Crystal & Space group & Case & experiment & Theory & Remark & net spin moment [μB per atom] \\
\hline
tetragonal MnCoNi6 & P4/mmm & - & - & DFT (LDA) & - & 1.08 \\
HgMn2O4 & C2/c & - & - & WC & - & 0.00 \\
β-FeB & Pnma & - & saturation moment per atom = 0.549 μB (powder, magnetometry) & DFT (r2SCAN) & - & 0.98 \\
KLaHfRuO6 & F-43m & - & - & DFT (r2SCAN) & - & 0.20 \\
EuMnSi & Pnma & - & - & PBE+U & - & 1.43 \\
rhombohedral VFeO3 & R3 & - & VFeO3 (phase not stated): saturation moment per atom = 0.03 μB (4.2 K, at 11 kG, weak net moment, vibrating coil magnetometer) & DFT (PBEsol) & - & 0.00 \\
ilmenite CoSnO3 & R-3 & on the lattice of MnSnO3 & - & DFT (PBEsol) & - & 0.00 \\
tetragonal Fe3MnPtNi & P4mm & - & - & DFT (PBEsol) & doubtful & 1.01 \\
orthorhombic Sn2FeNbO6 & Pmm2 & - & - & rev-vdW-DF2 & - & 0.50 \\
rhombohedral Cu2Sc3GaO8 & R-3m & +3% (11-20) biaxial strain, out-of-plane dimension fixed & - & DFT (PBE) & - & 0.14 \\
hexagonal MoCrB4 & P6/mmm & under uniaxial strain of +0.75% in the [1-100] direction & - & DFT (PBEsol) & - & 0.00 \\
monoclinic FeMnB8 & P2/m & - & - & DFT (LDA) & - & 0.04 \\
hexagonal WVS4 & P-6m2 & under uniaxial strain of +0.5% in the [1-100] direction & - & DFT (PBE) & - & 0.13 \\
monoclinic TiV3O8 & Cm & -3.6% (001) biaxial strain, out-of-plane dimension fixed & - & rSCAN & - & 0.25 \\
ScLaBiFeO6 & R3 & -1.5% uniaxial strain along [0001] & - & DFT (r2SCAN) & not the ground state & 0.50 \\
AgCuMnF6 & P42nm & - & - & DFT (r2SCAN) & - & 0.33 \\
Ni3Pd & Fm-3m & - & Ni0.75Pd0.25 (alloy, Fm-3m): saturation moment per atom = 0.59 μB & PW91 & - & 0.56 \\
cubic Mn3GaN & Pm-3m & - & - & DFT (PBEsol) & - & 0.57 \\
monoclinic Sr2V3O9 & Cc & - & - & DFT (r2SCAN) & - & 0.07 \\
KCaCrO3 & Cmce & - & - & PBE+U & - & 0.00 \\
VS2 & - & sheet & - & DFT (PBEsol) & - & 0.31 \\
orthorhombic FeNi3Si2O8 & Pmc21 & - & - & DFT (r2SCAN) & - & 0.00 \\
trigonal VSn3S7Se & P3m1 & - & - & rev-vdW-DF2 & - & 0.09 \\
rhombohedral LaCo9Zn2 & R-3m & - & - & DFT (PBE) & - & 1.10 \\